PET-OMat-S (machine-learned potential) run on tetragonal PrRhNiGeSb in P4/nmm, no. 129 finished: isotropic shear modulus μ (Hill approximation) = 55.47 GPa, isotropic Young's modulus in the Voigt–Reuss–Hill (VRH) scheme = 143.1 GPa, stiffness matrix element C11 = 180.8 GPa, stiffness matrix element C12 = 69.70 GPa, stiffness matrix element C13 = 86.50 GPa, stiffness matrix element C33 = 172.6 GPa
PET-OMat-S (machine-learned potential) run on tetragonal IrAgNi2Al4 in I4mm, no. 107 finished: lowest optical-branch frequency at the BZ center (negative for an imaginary mode) = 96.86 1/cm
PBEsol0 run on trigonal RbLiGeF6 in P312, no. 149 finished: calculated minimum vertical band gap = 9.444 eV, median of the optical transition energies = 19.40 eV
rVV10 run on triclinic C6H8B2Te4 in P-1, no. 2 finished: lowest optical-branch frequency at the BZ center (negative for an imaginary mode) = 26.84 1/cm
DFT (r2SCAN) run on CrTi2HfN4 in R3m finished: net spin moment = 0.29 μB/atom
r²SCAN+rVV10 run on tetragonal SrMgPF in P4/nmm, no. 129 (remark: doubtful) finished: hole effective mass m_h* harmonically averaged over directions = 0.654 m_e
DFT (r2SCAN) run on trigonal PbHgS2 in P3m1, no. 156 finished: isotropic shear modulus μ (Hill approximation) = 13.91 GPa, isotropic Young's modulus in the Voigt–Reuss–Hill (VRH) scheme = 38.12 GPa, stiffness matrix element C11 = 76.91 GPa, stiffness matrix element C12 = 33.84 GPa, stiffness matrix element C13 = 35.38 GPa
SCAN run on hexagonal Mg7Ga in P-6m2, no. 187 finished: DOS near E_F (about ±0.2 eV) = 0.398 states/eV per atom
HSE06+D3 run on rhombohedral CB4Cl6O in R3m, no. 160, +3% shear deformation between [0001] and [11-20] finished: calculated minimum vertical band gap = 5.465 eV, total energy per atom referenced to zero strain = 0.151 meV/atom, tangential stress = 0.071 GPa
PET-OMAD-S (machine-learned potential) run on tetragonal Sr2IrPt3In4 in P-4m2, no. 115, pressure: 3 GPa finished: cell volume per atom = 21.7 Å³ per atom
DFT (LDA) run on trigonal Mg2Cd2SSe3 in P3m1, no. 156 finished: cell volume per atom = 25.3 Å³ per atom
r²SCAN+SOC run on PbZrO3 in Amm2 finished: cell volume per atom = 14.7 Å³ per atom; vs measured: volume 14.36 Å³/atom (diffraction)
PBEsol+DMFT run on monoclinic LaY2Co4Ga2 in C2/m, no. 12 finished: maximum dynamically screened moment of a d shell in the paramagnetic state = 0.439 Bohr magnetons, max. instantaneous d moment = 1.504 Bohr magnetons, quasiparticle mass renormalization = 1.551
TASK run on trigonal NaInMoF6 in P312, no. 149 finished: net spin moment = 0.22 μB/atom
HSE06+BSE run on SnZnHf2O6 in R3 finished: binding energy of the first direct exciton = 0.685 eV, lowest bright exciton energy = 3.746 eV, onset of the high-absorption region (α ≥ 10/μm) = 3.598 eV, reflectance at 589 nm = 13.27 %, RI at 589 nm = 2.146
hybrid DFT (HSE06) run on rhombohedral InTlF6 in R-3, no. 148, with the lattice vectors of InRhF6 finished: average nearest-neighbor distance ⟨d_NN⟩ = 2.073 angstrom, mean bond length between the Tl site and its 6 nearest neighbours = 2.143 angstrom
HSE06+D3(BJ) run on monoclinic SbO2IF8 in P2_1/c, no. 14, pressure: 6 GPa (remark: without LO-TO splitting) finished: highest phonon wavenumber at q = 0 (without LO–TO splitting) = 905 1/cm
DFT (PBEsol) run on rhombohedral Y3O2 in R-3m, no. 166, with the lattice vectors of Y3N2 finished: stiffness matrix element C44 = 34.84 GPa, polycrystalline Poisson's ratio ν (Hill average) = 0.271, polycrystalline longitudinal elastic wave velocity v_l = 5.103 km/s, polycrystalline transverse sound velocity = 2.861 km/s, Debye temperature from elastic wave velocities = 361.7 K
DFT (r2SCAN) run on hexagonal CaLi2Al in P6_3/mmc, no. 194 finished: density ρ = 1.474 g/cm3, average nearest-neighbor distance ⟨d_NN⟩ = 2.839 angstrom, unit-cell parameter a = 4.727 angstrom, lattice parameter c = 9.421 angstrom, mean bond length between the Li site and its 10 nearest neighbours = 3.004 angstrom
HSE06+D3(BJ) run on C7H10O5 in P21, at 1.5 GPa (remark: without LO-TO splitting) finished: highest phonon wavenumber at q = 0 (without LO–TO splitting) = 3367 1/cm
DFT (PBEsol) run on rhombohedral Zr6CBi in R-3, no. 148 finished: DOS near E_F (about ±0.2 eV) = 0.732 states/eV per atom, isotropic shear modulus μ (Hill approximation) = 52.12 GPa, isotropic Young's modulus in the Voigt–Reuss–Hill (VRH) scheme = 134.8 GPa, stiffness matrix element C11 = 177.5 GPa, stiffness matrix element C12 = 64.11 GPa, stiffness matrix element C13 = 77.30 GPa
DFT (r2SCAN) run on IrSi in P21/c finished: unit-cell parameter a = 4.603 angstrom, unit-cell edge length b = 4.537 angstrom, lattice parameter c = 5.761 angstrom, density ρ = 13.26 g/cm3, average nearest-neighbor distance ⟨d_NN⟩ = 2.395 angstrom, conventional-cell β = 113.5 deg; vs measured: IrSi (MnP type, Pnma): density 13.067 g/cm³ (X-ray density)
DFT (r2SCAN) run on rhombohedral Sn4SO7 in R3, no. 146 finished: onset of the high-absorption region (α ≥ 10/μm) = 3.309 eV, reflectance at 589 nm = 17.98 %, RI at 589 nm = 2.449, optical extinction coefficient at a wavelength of 589 nm = 0.220, RI at 193 nm = 2.102, optical extinction coefficient at a wavelength of 193 nm = 0.905
DFT (PBEsol) run on monoclinic Mg5SnSTeSe4 in Cm, no. 8 finished: m_e* = 0.36 m_e
hybrid DFT (HSE06) run on Ti2Si in I4/mcm, on the lattice of Ti2Ge finished: DOS near E_F (about ±0.2 eV) = 0.377 states/eV per atom, isotropic shear modulus μ (Hill approximation) = 92.55 GPa, isotropic Young's modulus in the Voigt–Reuss–Hill (VRH) scheme = 224.5 GPa, stiffness matrix element C11 = 243.8 GPa, stiffness matrix element C12 = 92.89 GPa, stiffness matrix element C13 = 57.55 GPa
rMS-RPBEl run on tetragonal W8Pt in I4/mmm, no. 139 finished: cell volume per atom = 15.8 Å³ per atom
vdW-DF-C09 run on cubic SrPb3Po4 in Pm-3m, no. 221 finished: hole effective mass m_h* harmonically averaged over directions = 0.147 m_e, isotropic shear modulus μ (Hill approximation) = 22.57 GPa, isotropic Young's modulus in the Voigt–Reuss–Hill (VRH) scheme = 57.00 GPa, stiffness matrix element C11 = 114.5 GPa, stiffness matrix element C12 = 2.81 GPa
PET-OMat-S (machine-learned potential) run on NbO2 in I41/amd finished: Debye temperature from elastic wave velocities = 493.2 K; vs measured: NbO2 (low-temperature phase (distorted rutile), I41/a): Debye temperature 596 K (from elastic constants)
HSE06+D3 run on trigonal HgB2C8N8 in P-3m1, no. 164, pressure: 1.5 GPa (remark: doubtful) finished: hole effective mass m_h* harmonically averaged over directions = 3.155 m_e
PET-OMat-S (machine-learned potential) run on tetragonal CaFePdGe2 in I-4m2, no. 119 (remark: not the ground state) finished: heat of formation = -0.49 eV per atom
DFT (r2SCAN) run on orthorhombic LaTlS2 in Imma, no. 74 finished: calculated VBM–CBM gap = 0.40 eV
MACE-MPA-0 (machine-learned potential) run on rhombohedral La2RuAlO6 in R-3, no. 148 finished: isotropic shear modulus μ (Hill approximation) = 53.66 GPa, isotropic Young's modulus in the Voigt–Reuss–Hill (VRH) scheme = 146.0 GPa, stiffness matrix element C11 = 254.4 GPa, stiffness matrix element C12 = 152.2 GPa, stiffness matrix element C13 = 132.5 GPa, stiffness matrix element C33 = 234.0 GPa